Calculated properties

formula & space group & case & theory & calculated band gap [eV] & experimental value \\
\hline
chalcostibite copper antimony disulfide & No. 62 & ε_[001] = +0.5%, uniaxial & GW (G₀W₀@r2SCAN) & 1.16 & unstrained CuSbS2 (Pnma): band gap = 1.4 eV (powder, diffuse reflectance) \\
WNiB2 & No. 6 & - & HSE06 & 0.00 & - \\
CuZnPb4O6 & No. 12 & - & PBEsol+DMFT & 1.24 & - \\
Sc4Zr2Cr2ON & I4/mmm & - & HSE06 & 0.00 & - \\
titanium monoxide & No. 187 & - & r2SCAN+rVV10 & 0.00 & - \\
HgLiSeI & No. 160 & - & GW (G₀W₀@PBE) & 0.66 & - \\
CoMo & No. 51 & - & WC & 0.00 & - \\
ordered KMg0.5Cd0.5As & No. 115 & - & HSEsol & 1.17 & - \\
ScGaAg2S4 & No. 82 & same cell size and shape as Ag2GaAlS4 & PBEsol0 & 3.65 & - \\
AlNi2Y2 & No. 71 & - & HSE06 & 0.00 & - \\
Ti2SnS2Se4 & P3m1 & on the lattice of Hf2SnS2Se4 & r2SCAN+D3(BJ) & 0.30 & - \\
MoVGe4 & No. 12 & - & HSE12 & 0.00 & - \\